cubic BaZrO3 [Pm-3m] / MACE-MPA-0 (machine-learned potential) / longitudinal speed of sound in a polycrystal: 6.652 km/s / transverse speed of sound in a polycrystal: 3.788 km/s / elastic Debye temperature: 503.6 K; vs observed: Debye temperature = 544 K (from elastic constants, ultrasonic pulse echo)
rock-salt BaSe [Fm-3m], (110) surface, 14.1 Å film / HSE06@PBE / ionization energy: 4.50 eV; vs observed: BaSe (cubic, Fm-3m): ionisation energy = 4.7 eV (298 K, photoelectric threshold)